Calculated properties

| crystal | symmetry | system | theory | remark | result | measured |
|---|---|---|---|---|---|---|
| lonsdaleite (C) | #194 | (10-10)-oriented surface, 10.8 Å film, hydrogen-capped | r2SCAN+D4 | - | ionization potential 2.97 eV | - |
| PtSe2 | - | freestanding sheet | DFT-PBE | - | ionization potential 5.69 eV | - |
| HfZrTiN3(0 1 0) surface | #44 | 6.7 Å film | SevenNet-l3i5 (machine-learned potential) | - | γ_surf 1.45 J/m² | - |
| InGa2Al2As5 | #8 | - | DFT-PBE | - | V/N 24.8 A^3/atom | - |
| PdNiSi4(11-20) surface | #166 | 5.9 Å film | DFT-PBEsol | doubtful | density of states N(E) averaged over approximately E_F ± 0.2 eV 0.473 states/eV per atom | - |
| MoB4 | Immm | neutral F interstitial, 25-atom cell, B-rich | PET-MAD-S 1.6 (machine-learned potential) | - | formation energy E_f 1.93 eV | - |
| S | #5 | - | PBE+D3(BJ) | - | a 7.497 Å; cell parameter along the b axis 4.325 Å; unit-cell edge length c 4.411 Å; crystal density 2.233 g/cm3; mean NN distance 2.077 Å; average nearest-neighbor distance around S (CN = 2) 2.077 Å | S (Fddd): density = 2.06 g/cm³ (specific gravity) |
| AgAl(11-20) surface | #166 | 8.9 Å film | DFT-PBE | - | γ_surf 0.88 J/m² | - |
| β-GaSe | #194 | neutral missing selenium atom, 32-atom cell, Se-rich | PBE+D3(BJ) | - | formation energy E_f 2.90 eV | - |
| TaMoC2 | #187 | neutral missing molybdenum atom, 36-atom cell, from the pure elements | DFT-PBEsol | - | formation energy E_f 6.16 eV | - |
| ordered Mg0.5Zn0.5Te | #156 | phosphorus substitutional on tellurium (next to 3 Mg and 1 Zn), 1 in 18 | PET-OMat-S (machine-learned potential) | - | substitution energy 0.95 eV | - |
| ordered PbS0.75Se0.25(10-10) surface | #166 | 3.7 Å film | revPBE | doubtful: it includes the strain energy of another functional's geometry | γ_surf 0.36 J/m² | - |
| HfZrC2 | R-3m | - | DFT-PBEsol | - | formation energy -0.98 eV/atom | - |
| Al2B4PN5 | #21 | - | DFT-PBEsol | - | V/N 8.3 A^3/atom | - |
| ordered Sn0.5Ge0.5O2 | #65 | - | DFT-r2SCAN | - | a 6.437 Å; cell parameter along the b axis 6.551 Å; unit-cell edge length c 3.050 Å; crystal density 6.593 g/cm3; mean NN distance 1.924 Å; average nearest-neighbor distance around Ge (CN = 6) 1.920 Å | - |
| α-cristobalite SiO2 | #92 | - | non-SCC DFTB (tight binding) | - | V/N 13.5 A^3/atom | volume = 14.11 Å³/atom (10 K, diffraction) |